First-principles data

Calculations on GdInGa2O6 (gadolinium indium gallium oxide) (Cm) with PBE (remark: doubtful) yield a hole mass (harmonic mean over directions) of 2.506 m_e. With MACE-MPA-0 (machine-learned potential), we obtain for Cd2SSe (R3m) a lowest optical phonon at the zone centre (negative if imaginary) of 35.72 cm⁻¹. Calculations on CaSrO4 (calcium strontium oxide) (I422) with MACE-MPA-0 (machine-learned potential) yield a bulk modulus of 94 GPa. With r2SCAN, we obtain for K2Ni6O7 (potassium nickel oxide) (P4_2/mnm) a calculated gap between filled and empty bands at the mesh's k-points, which can be wider than the band gap (0 if under 0.1 eV) of 1.21 eV. Calculations on Pb2TiSnO6 (lead titanium tin oxide) (Pmm2) (-1% biaxial strain in the (001) plane) with PBE yield a volume of 14.0 Å³ per atom. Calculations on the Ag-Bi compound AgBi2 (R-3m) with PBE (remark: without LO-TO splitting) yield a top optical phonon of 109 cm⁻¹. Calculations on Co3NiSi8 (cobalt nickel silicide) (C2/m) (+0.8% biaxial strain in the (100) plane) with PBE yield a longest distance from Co to its first shell of neighbours of 2.338 Å and a strain normal to the (100) plane of -0.584 %. Calculations on MgSiV2O8 (Amm2) with PBEsol (remark: doubtful) yield a mean electron mass of 1.96 electron masses. Calculations on CsLiCrO4 (cesium lithium chromium oxide) (F-43m) (-1.5% biaxial strain in the (111) plane) with PBE yield a lowest optical phonon at the zone centre (negative if imaginary) of -62.10 cm⁻¹. Calculations on SnGe3Br8 (P-6m2) (-4.5% biaxial strain in the (0001) plane) with optB88-vdW yield a calculated smallest direct gap of 1.925 eV. With r2SCAN, we obtain for 21R-SiC a density of 3.224 g/cm³, a mean distance to the nearest neighbour of 1.885 Å, a lattice constant a of 3.078 Å, a lattice constant c of 52.85 Å and a shortest distance from Si to another atom of 1.884 Å. In the lab, it shows a = 3.08, c = 52.89 Å (21R). In the lab, SiC (phase not stated) shows a density of 3.21 g/cm³ (300 K). With MACE-MPA-0 (machine-learned potential), we obtain for InAuO (indium gold oxide) (Cmme) (at 3 GPa) (remark: doubtful: it relaxed to a cell whose proportions differ from the given one's by over 8%) a volume of 19.2 Å³ per atom. Calculations on CsCl-type MgPd (Pm-3m) with LAK yield a volume of 16.5 Å³ per atom. In experiments on MgPd (Pm-3m), the volume is 15.78 Å³/atom (diffraction). With SevenNet-l3i5 (machine-learned potential), we obtain for the Ni-Cu-Al compound NiCuAl4 (P4/mmm) a bulk modulus of 110 GPa. Calculations on Ga6P5As (Pmm2) (+0.8% biaxial strain in the (100) plane) with PBEsol+D3(BJ) yield a volume of 20.7 Å³ per atom. Calculations on Co4PtGe (cobalt platinum germanide) (P-6m2) with LDA (remark: doubtful: it includes the strain energy of another functional's geometry) yield an energy of formation of 0.01 eV per atom.